Within DFT-HSE06, Fe substituting for V in scheelite-type YVO4 (I41/a) (1 in 4) is found to have a calculated largest energy gap near the Fermi level of 2.000 eV, a calculated E_LUMO − E_HOMO of 2.000 eV, a total spin moment per cell of 3 μB and a largest atomic spin magnetic moment of 2.566 μB. As measured, undoped YVO4 (zircon, I41/amd) has a band gap of 3.8 eV (single crystal, optical absorption and reflectance).

A phosphorus dopant on an oxygen site (P_O) in spinel VMg₂O₄ (1 of 16 replaced) was studied in DFT-PBEsol, where its average DOS within approximately ±0.4 eV of the Fermi level equals 0.294 states/eV per atom, its degree of spin polarisation around EF equals 95.81 %, its total spin moment per cell equals 3 μB and its largest atomic spin magnetic moment equals 0.955 μB.

Hf3TiV6Mo4 (Cm) was studied in PET-MAD-S 1.6 (machine-learned potential), where its bulk modulus equals 152 GPa.

Within HSE03+SOC, the monoclinic RuNb₄(001) surface (C2/m, No. 12) (8.5 Å thick film) (remark: doubtful: it includes the strain energy of another functional's geometry) is found to have a γ_surf of 2.63 J/m^2.

Within DFT (LDA), a neutral Ti vacancy (site 1 of 2) in Ti4GaC2S (P-6m2) (32-atom cell, from the pure elements) (remark: doubtful: it includes the strain energy of another functional's geometry) is found to have an energy of formation of 5.39 eV.

the monoclinic Ca₂Ge₃O₈(110) surface (C2/m, No. 12) (10.3 Å thick film) was studied in rigid-ion Morse (force field), where its γ_surf equals 1.30 J/m^2.

Within r2SCAN+rVV10, the monoclinic NiHf₂GeSi(010) surface (C2/m, No. 12) (7.7 Å thick film) is found to have a work function Φ of 4.47 eV.

orthorhombic Al₂CuNi₃ (Cmmm, No. 65) was studied in EAM (force field) (remark: doubtful: it relaxed to a cell whose proportions differ from the given one's by over 8%; without LO-TO splitting), where its maximum zone-center phonon frequency (no LO-TO splitting) equals 302 1/cm.

Within HISS, the orthorhombic BaTeS₃(001) surface (Pnma, No. 62) (16.5 Å thick film) is found to have a valence band maximum below the vacuum level of 5.66 eV.

Within DFT-r2SCAN, the (100) surface of SrRuAgP (P4/nmm) (7.9 Å film) is found to have a γ_surf of 1.18 J/m^2.

Within DFT-HSE06, the (110) surface of post-perovskite MgGeO3 (Cmcm) (10.8 Å film) is found to have a calculated VBM–CBM gap of 3.86 eV. In the lab, bulk MgGeO3 (Pbca) shows an optical gap of 5.68 eV (polycrystal, 295 K, diffuse reflectance).

Within DD-r2SCANH, a palladium dopant on a tungsten site (Pd_W) (site 1 of 2) in monoclinic WO₃ (P2₁/c, No. 14) (1 of 8 replaced) is found to have a calculated E_LUMO − E_HOMO of 1.161 eV and a largest atomic spin magnetic moment of 0.648 μB.